Mn3GeC (I4/mcm): calculated and measured properties

Lattice constant c
- measured: 8.068 Å (diffraction)
- calculated, DFT (PBE): 8.078 Å

Volume
- measured: 11.68 Å³/atom (diffraction)
- calculated, DFT (PBE): 11.2 Å³/atom
- calculated, DFT (r2SCAN): 11.63 Å³/atom
- calculated, MACE-MPA-0 (machine-learned potential): 11.16 Å³/atom

Lattice constant a
- measured: 5.38 Å (diffraction)
- calculated, DFT (PBE): 5.265 Å